Within HSE, KLaS2 (R-3m) is found to have a ΔE_f of -2.1 eV/atom.
Within derived from HSE06, and from the study of doping limits (r2SCAN+rVV10, against HSE06's band edges), N₂STe₂Y₄ (C2/m, #12) is found to have a width of the Fermi-level window between the doping limits of 2.04 eV.
Ir₅Sc₆Zn (Immm, #71) was studied in r²SCAN, where its net magnetization equals 0.0 μ_B/atom.
Ge₂LiN₃ (Cmc2₁, #36) was studied in HSE, where its calculated E_g (direct) equals 4.41 eV and its calculated band-gap energy (incl. SOC) equals 4.41 eV. Experimentally, Ge2LiN3 (Cmc21) has a band gap of 4.16 eV and a band gap of 3.9 eV (powder, diffuse reflectance).